crystal & space group & functional & remark & result & expt. \\
\hline
KZnAs & P2$_{1}$3 & HSE06 hybrid DFT & - & computed smallest direct gap 1.90 eV & - \\
Pb$_{2}$SnF$_{6}$ & Pm & r2SCAN meta-GGA & - & net spin moment 0.0 μB/atom & - \\
rock-salt ScSb & Fm-3m & the RPA on formation and cohesion (on PBEsol's orbitals) & - & RPA-calculated E$_{form}$ -1.05 eV per atom; atomisation energy per atom within the random phase approximation (RPA) 4.22 eV per atom & formation enthalpy = -224 kJ/mol (298 K, direct synthesis calorimetry), cohesive energy = 774 kJ/mol, or 4.01 eV per atom (heats of formation) \\
NaFe3TiO7 & C2 & r²SCAN+U & - & volume per atom 13 Å3/atom & - \\
MoI$_{3}$Cl$_{6}$ & R-3 & r²SCAN+U+rVV10 & - & E$_{f}$ -0.6 eV per atom & - \\
SrHgO$_{2}$ & P6$_{3}$/mmc & r2SCAN meta-GGA & - & E$_{f}$ -1.8 eV per atom & - \\
NiPdF4 & Cmmm & r²SCAN+U & - & largest site-resolved magnetic moment 1.72 μB; net magnetization 0.00 T; ferromagnetic stabilization energy relative to the lowest competing magnetic order -52 meV per magnetic atom & - \\
Cs$_{2}$SrPt$_{2}$ & Ibam & GGA-PBE & - & net spin moment 0.0 μB/atom & - \\
NiGeSe & P2$_{1}$3 & r2SCAN meta-GGA & - & incompressibility 112 GPa & - \\
matlockite-type LaOCl & - & HSE06 hybrid DFT & - & computed smallest direct gap 5.77 eV; ρ 5.38 g/cm³; decomposition energy (negative if stable) -191 meV per atom & density = 5.41 g/cm³ \\
NaLiCo$_{2}$O$_{4}$ & P6$_{3}$/mmc & r²SCAN+rVV10 & - & volume per atom 9 Å3/atom & - \\
KBa$_{2}$Al$_{2}$F$_{11}$ & I4/mmm & r2SCAN meta-GGA & - & ρ 3.85 g/cm³; decomposition energy (negative if stable) 12 meV per atom; energy of cohesion 5.30 eV per atom & - \\
Ag3Sb & Pm-3n & GGA-PBEsol & - & ρ 9.70 g/cm³; N(E$_{F}$) 0.15 per eV per atom & Ag3Sb (dyscrasite, Pmm2): density = 9.71 g/cm³ (measured specific gravity) \\
Ni$_{8}$O$_{9}$ & Immm & r²SCAN+U & the magnetic order is undecided & largest site-resolved magnetic moment 1.64 μB; net magnetization 0.05 T; modulus of the electron spin polarization P(E$_{F}$) 45 %; ferromagnetic stabilization energy relative to the lowest competing magnetic order -24 meV per magnetic atom & - \\
UMgOs$_{2}$ & Fm-3m & GGA-PBE & - & volume per atom 18 Å3/atom & - \\
Fe$_{4}$BeB & I422 & r2SCAN meta-GGA & - & computed bandgap energy 0.0 eV & - \\